DFT results

According to HSE06+D3, beta-GaSe (+0.75% [11̄00] uniaxial strain) (remark: without LO-TO splitting) has a maximum zone-center phonon frequency (no LO-TO splitting) of 309 cm-1. Experimentally, unstrained GaSe (hexagonal layered (beta), P63/mmc) has a highest zone-centre phonon of 306.4 cm⁻¹ (single crystal, Raman scattering). At the HSE06 level, GaSb₃Se₄Te₂ in R3m, no. 160 (remark: doubtful: it includes the strain energy of another functional's geometry) shows a formation energy from the elements of -0.2 eV per atom. At the HSE06 level, Sr2Ag2AsPO8 in Amm2 shows a calculated energy gap of 3.4 eV. According to r2SCAN, AuMgRbSe₂ in P2/c, no. 13 (lattice fixed to that of KMgAuSe₂) has an average nearest-neighbor distance of 2.652 Å and an average nearest-neighbor distance at the 12-coordinate Rb site of 3.712 Å. At the BLYP+U level, VAlO₄ in F4̄3m, no. 216 (+1% isotropic strain within the (001) plane) shows an energy relative to the unstrained structure of 0.975 meV per atom and an average in-plane stress (tensile positive) of 0.720 GPa. According to LDA, CsRb2TlCl4 in P2/m has an average electron effective mass of 0.61 m_e. According to rVV10, Ga₂In₂TeSeS₂ in Cm, no. 8 (remark: doubtful: the gap is so narrow that the bands may be inverted) has an average electron effective mass of 0.08 m_e. According to PBEsol, MgLu2GeO6 in R3 has a bulk modulus K of 136 GPa.